Sc$_{2}$CH$_{2}$ in #119 by r²SCAN → formation energy -0.37 eV atom⁻¹
perovskite-type Sc$_{3}$BIn by PBEsol → formation energy -0.42 eV atom⁻¹
hexagonal pentatantalum trisilicide by MACE-MPA-0 (machine-learned potential) → formation energy -0.52 eV atom⁻¹; vs measured: Ta5Si3 (tetragonal, I4/mcm): formation enthalpy -334.7 kJ/mol (298 K)
monoclinic GaAlO$_{3}$ by LDA → formation energy -2.86 eV atom⁻¹
PdS2 in Pbca by PBEsol (remark: doubtful: it includes the strain energy of another functional's geometry) → formation energy -0.33 eV atom⁻¹; vs measured: formation enthalpy -78 kJ/mol (give or take 0.044, at 298 K)
magnesium zinc selenide (MgZnSe$_{2}$) in #166 by vdW-DF-cx → formation energy -0.90 eV atom⁻¹
Pb$_{3}$Ge$_{3}$WO$_{12}$ in #146 by rSCAN (remark: doubtful: it includes the strain energy of another functional's geometry) → formation energy -1.74 eV atom⁻¹
copper antimony ditelluride in #160 by AM05 (remark: doubtful: it includes the strain energy of another functional's geometry) → formation energy 0.13 eV atom⁻¹